Sr₄Ta₂O₉ (space group P3̄c1) by DFT (r2SCAN) => shear modulus 42 GPa, Young's modulus 112 GPa
cobaltous chromate (space group Cmcm) by r2SCAN+U => bulk modulus 79 GPa
Pr₃Cu₄Sn₄ (space group Immm), (011) surface plane by DFT (r2SCAN) => surface energy 0.9 J/m²
WSb2O8 (space group Cmcm), (110) surface by r2SCAN+rVV10 => semilocal ionisation energy 7.81 eV, semilocal electron affinity 6.43 eV
Li₄BaSrCaSi₂N₆ (space group P1) by PBEsol ΔSCF, scaled to measurement => estimated energy of Ce³⁺'s lowest 4f-5d absorption 1.78 eV
NaBiTiO₄ (space group Pca2₁) by r2SCAN+rVV10 => holes' least distance to the next band, among the states near their edge 0.00 eV, hole mass in the lightest direction 0.73 mₑ, distance from the holes' edge to the other spin's 0.00 eV, holes' distance to the next band at their edge 0.00 eV
Y3AgSiSe7 (space group R3) by r2SCAN+rVV10 => net moment 0.0 μB per atom
cubic lutetium sesquioxide by hybrid DFT (HSE06) => theoretical least direct gap 5.36 eV [experiment: band gap 5.8 eV (cubic)]
triberyllium dinitride (space group Pn3̄m) by DFT (r2SCAN) => net moment 0.0 μB per atom
cubic germanium(II) sulfide (space group Fm3̄m) by r2SCAN+D4 => net moment 0.0 μB per atom
ordered Ba₀.₅Ca₀.₅H₂ (space group P2₁/c) by DFT (r2SCAN) => net moment 0.0 μB per atom
CsInO₂ (space group R3̄m), neutral vacant O site by r2SCAN with the RPA's correction => energy of a vacancy of O with the RPA's correction 4.89 eV
Cd2SnGeN4 (space group I-4) by DFT (r2SCAN) => bulk modulus 146 GPa
LiIn₅Se₈ (space group Pmma) by r2SCAN+rVV10 => energy of formation -0.8 eV per atom
lithium iridate (space group C2/m) by DFT (r2SCAN) => volume 9 Å³ per atom
copper(II) metavanadate (space group P2₁/c) by r2SCAN+U => net moment 0.0 μB per atom